Compound; Symmetry; Case; Functional; Remark; Result; lab value
CaHfSi2; Amm2; (010) surface, 4.0 Å film; DFT-LDA; -; "average distance from each atom to its closest neighbor 2.582 Å; film thickness measured between the outermost atomic centers 2.845 Å; shortest nearest-neighbor distance 2.388 Å"; -
HfTiO4 (hafnium titanate); I-4m2; neutral vacant Hf site, 30-atom cell; DFT (PBEsol); -; "total magnetic moment per cell 4 μ_B; maximum spin magnetic moment on a single atom 0.818 μ_B"; -
perovskite calcium manganite (100) surface; Pnma; 10.6 Å film; SevenNet-0 (machine-learned potential); not the ground state; γ_surf 0.9 J/m^2; -
silver copper fluoride AgCuF4; P2_1/c; 2D form, 2 layers; PBE+D3(BJ); -; EA 6.9 eV; -
wurtzite InN; P63mc; (10-10) surface, 6.1 Å film; DFT (PBEsol); -; EA 4.6 eV; InN (P63mc): electron affinity = 5.8 eV (approximate)
titanium dioxide(B); C2/m; -; HSE06 hybrid DFT; -; calculated band-gap energy 4.3 eV; band gap = 3.0 eV (TiO2 (B), n-type)
InGa2PAs2; P3m1; (11-20) surface, 10.3 Å film; r2SCAN meta-GGA; -; γ_surf 0.6 J/m^2; -
La2Pt3AuSn2Si2; C2; -; DFT (PBE); doubtful: it includes the strain energy of another functional's geometry; formation enthalpy -0.8 eV per atom; -
Na8MgIn3Pb4; P-6m2; -; PET-OMAD-S (machine-learned potential); -; formation enthalpy -0.1 eV per atom; -
layered lithium cobalt oxide; -; -; RPBE; -; formation enthalpy -1.4 eV per atom; formation enthalpy = -679.6 kJ/mol, or -1.761 eV/atom (powder, 300 K)
Mg3CdZn2O6; P3m1; neutral O vacancy (next to 1 Mg and 3 Zn), 36-atom cell; HSE06@PBE; -; "calculated max. energy gap near EF 1.423 eV; calculated energy of the lowest unoccupied state relative to the highest occupied state 1.423 eV"; -
NbVW2 intermetallic; P2/m; Re substitutional on W (next to 4 V and 4 W), 12.5% Re; DFT (PBEsol); -; density of states within about 0.4 eV of the Fermi energy 0.709 states/eV per atom; -
copper tin oxide CuSnO2; P4/nmm; -; DFT (PBEsol); -; formation enthalpy -0.9 eV per atom; -
yttrium scandium aluminum nitride YSc2AlN4; C2/m; (010) surface, 6.4 Å film; DFT (PBEsol); -; EA 1.9 eV; -
ScCd3 intermetallic; P6_3/mmc; (0001) surface, 4.8 Å film; rev-vdW-DF2; -; density of states within about 0.2 eV of the Fermi energy 1.259 states/eV per atom; -
hexagonal Fe3Sn; -; Zn substitutional on Sn, 16.7% Zn; DFT (PBE); -; "lattice parameter along the a axis 5.420 Å; c 4.316 Å; mean dopant-site bond length (CN = 12) 2.677 Å; relative change in volume per atom -2.718 %"; -
zirconium tungsten carbide ZrWC; P3m1; (11-20) surface, 4.7 Å film; DFT (PBE); -; density of states within about 0.2 eV of the Fermi energy 0.600 states/eV per atom; -
CuPt-ordered Ga2PAs; R3m; Te substituting for As, 25% Te; DFT (PBE); -; "calculated max. energy gap near EF 0.398 eV; calculated energy of the lowest unoccupied state relative to the highest occupied state 0.000 eV"; undoped Ga2PAs (alloy, F-43m): band gap = 2.0 eV (300 K)
Sn4SiCGe4; Imm2; -; GFN1-xTB (tight binding); -; mean atomic volume 23 A^3/atom; -
Fe4Ni; C2/m; (100) surface, 17.2 Å film; DFT (PBEsol); -; work function Φ 4.2 eV; -
molybdenum thallium telluride Mo3TlTe3; P6_3/m; (0001) surface, 9.1 Å film; DFT (PBEsol); -; calculated minimum direct band gap 0.151 eV; -
PdInSn2 intermetallic; P-3m1; (11-20) surface, 8.9 Å film; DFT (PBE); -; work function Φ 4.3 eV; -
Ga3AlN3As; P3m1; C substitutional on N (site 3 of 3), 1 in 12; DFT (PBEsol); doubtful: it includes the strain energy of another functional's geometry; substitutional energy 1.2 eV; -
indium gallium nitride In3GaN4; Pm; Cd substitutional on Ga, 1 in 4; PET-OMat-S (machine-learned potential); -; substitutional energy 2.3 eV; -
BN (boron nitride); P-6m2; Ge substitutional on B (site 1 of 2), 1 in 18; mBJ; -; "total magnetic moment per cell 1 μ_B; maximum spin magnetic moment on a single atom 0.416 μ_B"; -
gallium aluminum arsenide GaAl2As3; -; (100) slab, about 10 Å thick ({110} on the underlying cubic axes), with P for the outermost As; HSE06@PBE; -; ionisation energy 5.7 eV; -
MgZnSnGeO6; R3; -; r2SCAN meta-GGA; -; "hole effective mass (harmonic mean over directions) 2.417 m0; Γ-point frequency of the computational cell's topmost phonon branch 667.6 cm⁻¹; formation energy referenced to the R3 phases of MgZnSn2O6 and MgZnGe2O6 8.892 meV atom⁻¹"; -
Ga2TeSe; P6_3mc; neutral vacant Te site, 32-atom cell; HSE06@PBE; -; "calculated max. energy gap near EF 0.506 eV; calculated energy of the lowest unoccupied state relative to the highest occupied state 0.506 eV"; GaTe0.5Se0.5 (alloy, monoclinic, C2/m): band gap = 1.8 eV (nanostructure, photoluminescence)
auricupride (AuCu3); -; (111) surface, 12.9 Å film; DFT (PBE); -; density of states within about 0.2 eV of the Fermi energy 0.271 states/eV per atom; -
Fe2GeSi; P-6m2; -; DFT (PBEsol); -; "lattice parameter along the a axis 4.866 Å; c 7.686 Å"; -
Al3P2As; Imm2; (010) surface, 11.8 Å film; PBE0@PBE; -; EA 4.0 eV; -
L12 Fe3Pd; Pm-3m; (111) surface, 8.6 Å film; WC; -; net magnetic moment μ 2.2 μB/atom; -